Simulation summary

NaAlTe₂ (sodium aluminum telluride) [I-42d] | DFT-r2SCAN | net moment 0.00 μB per atom
calcium metaantimonate [P4₂/mnm] | r2SCAN+rVV10 | density 5.68 g/cm³ | energy above competing phases 96 meV/atom | cohesive energy 4.80 eV/atom
Ni-Zn compound Ni₈Zn [P-1] | r2SCAN+rVV10 | volume 10.6 Å³ per atom
Sr2CaP4 [Fdd2] | DFT-r2SCAN | energy of the cheapest swap of two unlike atoms 0.07 eV
Ba5Nb5O17 [Immm] | DFT-r2SCAN | bulk modulus 104 GPa
beta-BiFeO3 [Pnma] | r2SCAN+U+rVV10 | energy of formation -1.54 eV per atom
yttrium(III) selenide [R-3m] | r2SCAN+D4 | density 4.80 g/cm³ | energy above competing phases 82 meV/atom [experimental value: Y2Se3 (Fddd): density = 5.13 g/cm³]
Mg₂ZnS₃ (magnesium zinc sulfide) [Cc] | evGW0 from r2SCAN | least direct gap by evGW0 5.10 eV
ZrIr₂Si₂ (zirconium iridium silicide) [P4/nmm] | DFT-r2SCAN | bulk modulus 223 GPa
CdHfN₂ (cadmium hafnium nitride) [P3m1], (10-12) surface | DFT-r2SCAN (remark: may be polar) | surface energy 1.37 J/m²
aluminum phosphate [Cmcm] | r2SCAN+rVV10 | volume 9.6 Å³ per atom [experimental value: AlPO4 (P3121): volume = 12.86 Å³/atom (diffraction)]
AgSn₃Se₄ (silver tin selenide) [Cmmm], (201) surface | RPBE | surface energy 0.11 J/m²
CoAu₂O₅ (cobalt gold oxide) [C2] | DFT-r2SCAN | shear modulus 51 GPa | Young's modulus 133 GPa
WAl₁₅Bi₈As₈ (tungsten aluminum bismuth arsenide) [C2] | r2SCAN+rVV10 | bulk modulus 60 GPa
ordered Mg₀.₂₅Cd₀.₇₅S [P-43m] | DFT-r2SCAN | volume 24.7 Å³ per atom
hafnium nitride [P6₃/mmc] | DFT-r2SCAN | density 13.75 g/cm³ | energy above competing phases -61 meV/atom | cohesive energy 7.49 eV/atom | states at Fermi level 0.10 per eV per atom [experimental value: HfN (Fm-3m): cohesive energy = 8.04 eV per atom; HfN (cubic, Fm-3m): density = 13.9 g/cm³]
Ag₂Zn(CO₃)₂ [R-3], P incorporated on the O sublattice (PO) | r2SCAN, against HSE06's band edges | defect's donor level, below the conduction-band bottom 1.70 eV | defect's acceptor level, above the valence-band top 2.22 eV | defect's deepest level, from the nearer band edge 1.43 eV
Co₃Pb₅Si (cobalt lead silicide) [C2/m], (10-1) surface | DFT-r2SCAN | work function 4.05 eV
Er-Ni-In compound Er₂Ni₃In₅ [Cmc2₁] | DFT-r2SCAN | energy of formation -0.43 eV per atom
Pb₄SnTeS₄ [R3m] | r2SCAN+rVV10 | volume 27.2 Å³ per atom
neptunium diarsenide [P4/nmm] | r2SCAN+rVV10 | volume 21.7 Å³ per atom [experimental value: volume = 20.95 Å³/atom (diffraction)]
(20-1)-oriented ordered CuGaSe₀.₅S₁.₅ surface [C2] | DFT-r2SCAN | surface energy 0.54 J/m²
Sr(N₃)Cl [P2₁/m] | DFT-r2SCAN | shear modulus 25 GPa | Young's modulus 63 GPa
sulfur dioxide [Aea2] | r2SCAN+rVV10 | bulk modulus 12 GPa